DFT results

With r²SCAN, we obtain for the Ta-Zn-Ga compound TaZn$_2$Ga (P4/mmm) a volume of 15 Å3/atom.
Calculations on wolframite-type MgMoO4 (P2/c) with HSE yield a volume of 11 Å3/atom. As measured, MgMoO4 (C2/m) has a volume of 13.23 Å³/atom (293 K, diffraction).
With r²SCAN, we obtain for an O interstitial in Fe-Ir compound Fe$_{15}$Ir (Pm$\bar{3}$m) (remark: with a doubt in its output) a binding energy of a single interstitial O atom of 1.44 eV.
With HSE, we obtain for In$_2$SnSe (indium tin selenide) (I$\bar{4}$2d) a theoretical min. direct gap of 0.13 eV and a theoretical electronic band gap E$_g$ with SOC included of 0.00 eV.
With derived from HSE06, and from the study of self-trapping (r²SCAN, with the carrier's self-interaction removed), with any spin-orbit correction, we obtain for Ba4Zr3TiO12 (Im-3m) a theoretical separation of the self-trapped hole level from the CBM (any SOC correction included in the gap) of 2.52 eV.
Calculations on Y$_7$Cu$_2$Te$_2$ (yttrium copper telluride) (Imm2) with r²SCAN+rVV10 yield a heat of formation of -0.7 eV atom⁻¹.
Calculations on Y2Se2S (Immm) with r²SCAN+rVV10 yield a shear modulus G of 28 GPa and an E of 72 GPa.
Calculations on Ag$_2$InBSe$_4$(100) (I$\bar{4}$) with r²SCAN yield a γ$_{surf}$ of 0.5 J/m².